Calculated properties

Task: estimate the HSE06 result for Y₃Fe₂In (#123) (remark: doubtful: it relaxed to a cell whose proportions differ from the given one's by over 8%).
Answer: volume 24.1 Å³ per atom

Task: estimate the vdW-DF-cx result for Au₄BC (#123).
Answer: formation energy 1.11 eV per atom

Q: What does r2SCAN give for Rb₃AgI₂ (#71)?
A: The hole mass (harmonic mean over directions) is 1.865 m_e.

Task: estimate the HSE06 result for Zn7S5Te2 (R3m).
Answer: mean electron effective mass 0.18 electron masses

Q: What does HSE06 give for MgLa2FeSe6 (R-3)?
A: The density of states within about 0.2 eV of the Fermi level is 0.183 states/eV per atom, the spin polarisation near the Fermi level is -17.37 % and the largest spin moment on one atom is 1.426 μB.

Q: What does r2SCAN+D3(BJ) give for Sr₂ScBiO₆ (#87)?
A: The mean electron effective mass is 0.54 electron masses.

Q: What does PET-MAD-S 1.6 (machine-learned potential) give for Nb2W5 (R-3m) (-0.5% biaxial strain in the (0001) plane)?
A: The volume is 16.4 Å³ per atom.

Q: What does r2SCAN give for InGaSSe₂ (#9)?
A: The formation energy is -0.70 eV per atom.

Q: What does HSE06 give for sodium ozonide (#4) (at a pressure of 5 GPa) (remark: doubtful: the cell's symmetry or starting geometry may have kept it from a lower structure)?
A: The volume is 11.4 Å³ per atom.
As measured, NaO3 (Imm2) at ambient pressure has a volume of 13.33 Å³/atom (diffraction).

Task: estimate the PET-OMat-S (machine-learned potential) result for Ti3Si4C7 (R3m) (remark: without LO-TO splitting).
Answer: highest zone-center phonon frequency 818 cm⁻¹

Q: What does evGW0@PBEsol give for POFCl₂ (#14) (at a pressure of 8 GPa)?
A: The calculated band gap is 8.90 eV.

Task: estimate the evGW@r2SCAN result for Sr₂TlInBr₅Cl (#1).
Answer: calculated smallest direct gap 6.157 eV

Q: What does r2SCAN+rVV10 give for Nb₂ReZn (#123)?
A: The formation energy is -0.13 eV per atom.

Q: What does optB88-vdW give for VRhZn (P4/nmm) (-2% biaxial strain in the (001) plane)?
A: The energy relative to the unstrained cell is 7.669 meV/atom and the mean in-plane stress, positive in tension is -4.489 GPa.

Task: estimate the HSE06 result for ordered Mg₀.₅Zn₀.₅ (#63).
Answer: density of states within about 0.2 eV of the Fermi level 0.291 states/eV per atom and mean Fermi velocity 10.38 10⁵ m/s

Q: What does rVV10 give for GaSb₃STe₅ (#160) (at a pressure of 2 GPa)?
A: The density of states within about 0.2 eV of the Fermi level is 0.159 states/eV per atom.

Q: What does HSE06 give for Rb2HfCl2I4 (C2/m)?
A: The calculated band gap is 3.37 eV.

Q: What does HSE12s give for Sr₂MgGa₇ (#21)?
A: The calculated band gap is 0.00 eV.

Q: What does HSE06 give for Ga₃NSbAs (#9)?
A: The density of states within about 0.4 eV of the Fermi level is 0.037 states/eV per atom and the energy of mixing from Ga3NAs2 and Ga3NSb2 in the Imm2 structure is 18.14 meV/atom.

Q: What does PBEsol give for ordered BaAl₀.₅Ga₁.₅O₄ (#1)?
A: The formation energy is -2.47 eV per atom.

Task: estimate the r2SCAN result for BaSrPtI (#11).
Answer: density of states within about 0.4 eV of the Fermi level 0.431 states/eV per atom, shear modulus (Hill average) 12.47 GPa, Young's modulus (Hill average) 32.76 GPa, highest zone-centre vibration of the computed cell 134.4 cm⁻¹, Poisson's ratio (Hill average) 0.313 and longitudinal speed of sound in a polycrystal 2.675 km/s

Task: estimate the WC result for BaTiP₂S₈ (#147).
Answer: mean electron effective mass 1.65 electron masses

Task: estimate the LDA result for ZrScInAl (#139).
Answer: density of states within about 0.2 eV of the Fermi level 0.874 states/eV per atom

Task: estimate the r2SCAN result for InGa₂Sb₃ (#21).
Answer: volume 30.9 Å³ per atom

Task: estimate the mBEEF result for VNIF3 (P-1) (remark: doubtful: it includes the strain energy of another functional's geometry).
Answer: formation energy -1.83 eV per atom

Task: estimate the r2SCAN result for LaCoP (#109) (with the lattice vectors of LaRhP).
Answer: density of states within about 0.2 eV of the Fermi level 0.300 states/eV per atom, spin polarisation near the Fermi level -19.20 % and largest spin moment on one atom 1.485 μB

Task: estimate the MACE-MPA-0 (machine-learned potential) result for Zr₂VMo (#225) (remark: not the ground state).
Answer: lowest optical phonon at the zone centre (negative if imaginary) -47.41 cm⁻¹

Q: What does rVV10 give for MnPtS₄ (#2)?
A: The volume is 18.8 Å³ per atom.

Task: estimate the PBEsol result for AlInGaAsP₂ (#20).
Answer: hole mass (harmonic mean over directions) 0.212 m_e, shear modulus (Hill average) 39.64 GPa, Young's modulus (Hill average) 100.9 GPa, highest zone-centre vibration of the computed cell 419.3 cm⁻¹, energy of mixing from In2GaAsP2 and Al2GaAsP2 in the I-4m2 structure -0.873 meV/atom and Poisson's ratio (Hill average) 0.273

Task: estimate the r2SCAN result for LaCo₃Pd₂ (#65).
Answer: net magnetic moment 0.84 μB per atom

Q: What does HSE06 give for Ca₃NAs (#194)?
A: The formation energy is -1.03 eV per atom.

Task: estimate the r2SCAN result for ordered Sc₀.₂Al₀.₈N (#119).
Answer: formation energy -1.65 eV per atom